First-principles data

Crystal  Space group  Case  Method  Remark  Volume per atom [Å³/atom]  experimental value
keatite (SiO2)  P43212  uniaxially strained by -3% along [110]  PBEsol  -  14.4  unstrained SiO2 (P43212): volume 13.22 Å³/atom (293 K, diffraction)
C4H5F3O3  P-1  under 6 GPa pressure  PET-MAD-S 1.6+D3(BJ) (machine-learned potential)  -  7.7  -
α-alane (AlH3)  -  under 15 GPa pressure  PBEsol  -  6.3  AlH3 (Pnnm) at ambient pressure: volume 9.52 Å³/atom (293 K, diffraction)
ScCoZn  Imma  -1% biaxial strain in the (100) plane  r2SCAN  -  14.5  -
AlCo3Ti2  P4/mmm  (001) in-plane biaxial strain of -2.25%  LDA  doubtful  11.8  -
HfLaP2  R-3m  -  AM05  -  21.3  -
AlMo4W2Ti  R3m  uniaxially strained by -2% along [0001]  EAM (force field)  -  16.1  -
Ag6ZnGa  P4/mmm  -  r2SCAN+SOC  -  16.7  -